NbW2C3 (P-6m2), B substituting for C (next to 6 W), 1 in 12 by r2SCAN -> density of states within about 0.4 eV of the Fermi level 0.437 states/eV per atom
TiPt2SSe5 (P3m1) by rVV10 -> density of states within about 0.4 eV of the Fermi level 0.304 states/eV per atom
YPt2Al3 (P-3m1) by optB86b-vdW (remark: doubtful) -> density of states within about 0.4 eV of the Fermi level 0.388 states/eV per atom
BaAu2GaAl (Cmme), substitutional Pd impurity at the Au site (5-fold site), site fraction 1/12 by r2SCAN -> density of states within about 0.4 eV of the Fermi level 0.536 states/eV per atom
YNi3 (C2/m) by HSE06 -> density of states within about 0.4 eV of the Fermi level 0.307 states/eV per atom, spin polarisation near the Fermi level 18.07 %, largest spin moment on one atom 0.760 μB [experimental value: YNi3 (R-3m): ordered moment 0.065 μB (for Ni, neutron diffraction)]
Ta3Pd2 (I4/mmm), neutral Pd vacancy defect, 25-atom supercell by r2SCAN -> density of states within about 0.4 eV of the Fermi level 0.727 states/eV per atom
HfZrCN (I-4m2) by mBEEF -> density of states within about 0.4 eV of the Fermi level 0.230 states/eV per atom
Y3Se2 (P-3m1) by r2SCAN+SOC -> density of states within about 0.4 eV of the Fermi level 0.672 states/eV per atom
spinel Mg2VO4, substitutional Mn impurity at the vanadium site, site fraction 1/4 by optPBE-vdW -> density of states within about 0.4 eV of the Fermi level 0.364 states/eV per atom, spin polarisation near the Fermi level 89.13 %, net spin moment of the cell 5.999 μB, largest spin moment on one atom 3.815 μB
Sc4PAsSb2 (P2/m), substitutional Sn impurity at the As site, site fraction 1/4 by LDA -> density of states within about 0.4 eV of the Fermi level 0.281 states/eV per atom
MnFePt2Ni4 (Pmm2) by PBEsol -> density of states within about 0.4 eV of the Fermi level 0.795 states/eV per atom, spin polarisation near the Fermi level -15.35 %, largest spin moment on one atom 3.459 μB
TaWCo9Cu (R3m), Zr substituting for Ta, 1 in 4 by r2SCAN+rVV10 -> density of states within about 0.4 eV of the Fermi level 0.758 states/eV per atom, spin polarisation near the Fermi level -61.75 %, net spin moment of the cell 39.76 μB, largest spin moment on one atom 1.649 μB
LaYRh4Si4 (P4/mmm) by HSE06 -> density of states within about 0.4 eV of the Fermi level 0.321 states/eV per atom
EuPtSi (P2_13) by TASK -> density of states within about 0.4 eV of the Fermi level 2.305 states/eV per atom, spin polarisation near the Fermi level 92.30 %, largest spin moment on one atom 6.495 μB
La2IrIn8 (Cmmm), substitutional Zr impurity at the La site, site fraction 1/6 by PBEsol -> density of states within about 0.4 eV of the Fermi level 0.395 states/eV per atom
Ti2VMo5N4 (Pmm2), neutral Ti vacancy defect (site 1 of 2), 24-atom supercell by LAK -> density of states within about 0.4 eV of the Fermi level 0.531 states/eV per atom